Computed values

[DFT-PBE] ordered ZnS₀.₇₅Se₀.₂₅ (space group P3m1), -2% biaxial strain parallel to (0001): average electron effective mass = 0.15 mₑ
[PBE0@PBE] MoSeTe (space group P3̄m1), -1.2% biaxial strain parallel to (0001): computed band gap Eg = 1.58 eV
[DFT-PBE] BiHfKO₆Sr (space group F4̄3m): volumetric mass density = 6.943 g/cm³, ⟨dNN⟩ = 2.253 Å, unit-cell parameter a = 8.358 Å, mean distance d_avg of the 6 nearest atoms from the Hf site = 2.073 Å
[DFT (LDA)] Bi₂GeS₂Te₂, 2D form: ⟨dNN⟩ = 2.796 Å, thickness between the outermost atoms = 10.29 Å, unit-cell parameter a = 4.069 Å, mean distance d_avg of the 3 nearest atoms from the Bi site = 2.726 Å
[WC] cubic AlF₃, (001) plane strained biaxially by +2%, remaining dimensions unchanged: total energy per atom referenced to zero strain = 9.433 meV per atom, mean in-plane normal stress in the tension-positive convention = 6.097 GPa
[DFT-PBE] rock-salt LiBr (space group Fm-3m), at 0.5 GPa: cell volume per atom = 20.7 Å3/atom; vs experiment: LiBr (Fm-3m) at ambient pressure: volume 20.81 Å³/atom (diffraction)
[PET-OMat-S (machine-learned potential)] FeSb₂ (space group Pa3̄): ΔE (vs. Pnnm phase) = 182.0 meV per atom
[HSE03] HfTa2TiO8 (space group Pm), at 8 GPa: computed band gap Eg = 0.00 eV